Formula	Symmetry	Case	Theory	Result	expt.
tetragonal lithium oxide	I4<sub>1</sub>/amd	-	r2SCAN	bulk modulus 62 GPa	Li2O (Fm-3m): bulk modulus = 82 GPa (300 K, from elastic constants by inelastic neutron scattering)
tetragonal Hg2 K1 O12 Sr2 V3	I4<sub>1</sub>/acd	-	r2SCAN	density 5.50 g/cm³; energy above competing phases 23 meV/atom; cohesive energy 5.04 eV/atom	-
Al2SiO5	I41/amd	temperature: 600, mass of: Al, mass: 52.0	Boltzmann equation in r2SCAN, with Al's mass set to 52	mean lattice thermal conductivity at 600 K by the Boltzmann equation in r2SCAN, with one element's mass changed 7.02 W/(m K); lattice thermal conductivity in its best direction at 600 K by the Boltzmann equation in r2SCAN, with one element's mass changed 8.66 W/(m K); lattice thermal conductivity in its worst direction at 600 K by the Boltzmann equation in r2SCAN, with one element's mass changed 3.72 W/(m K); ratio of the best direction's lattice thermal conductivity to the worst's at 600 K by the Boltzmann equation in r2SCAN, with one element's mass changed 2.33; mean lattice thermal conductivity with one isotope of each element at 600 K by the Boltzmann equation in r2SCAN, with one element's mass changed 7.02 W/(m K); mean width of the phonons, as a share of their frequency, at 600 K by the Boltzmann equation in r2SCAN, with one element's mass changed 3.82 %	-
rhombohedral lutetium oxide	R-3c	-	r2SCAN	volume 13.6 Å³/atom	Lu2O3 (I213): volume = 13.94 Å³/atom (diffraction)
monoclinic Mo1 N4 Sc3	P2/c	-	r2SCAN	formation energy -1.78 eV/atom	-
cryptohalite (ammonium hexafluorosilicate)	-	-	rev-vdW-DF2	volume 8.1 Å³/atom	(NH4)2SiF6 (P63mc): volume = 8.50 Å³/atom (290 K, diffraction)
hexagonal B2 C1 Nb2	P-6m2	-	linear response in r2SCAN	electron-phonon coupling λ 0.72	-
hexagonal Cu1 In3 Ru2 Zr3	P-62m	-	isotropic Eliashberg theory in r2SCAN	superconducting temperature by isotropic Eliashberg theory 0.7 K	-
Y2Pt2O7	Fd-3m	-	r2SCAN	mean linear thermal expansion at 300 K in the full quasi-harmonic approximation by r2SCAN 6.1 10⁻⁶/K; share of the positive part of the expansion at 300 K that modes with a negative Grüneisen parameter cancel, by r2SCAN 0.00 %; ratio of the lattice thermal conductivity to the linear expansion at 300 K in r2SCAN 3.44 MW/m	-
ScGaO3	P63/mmc	-	r2SCAN	formation energy -2.96 eV/atom	-
tetragonal Bi1 O4 Sc1	P-42<sub>1</sub>m	-	r2SCAN+rVV10	shear modulus 77 GPa; Young's modulus 199 GPa	-
hexagonal Mn2 Si1	P-62m	-	r2SCAN	magnetic moment 2.00 μB/atom	-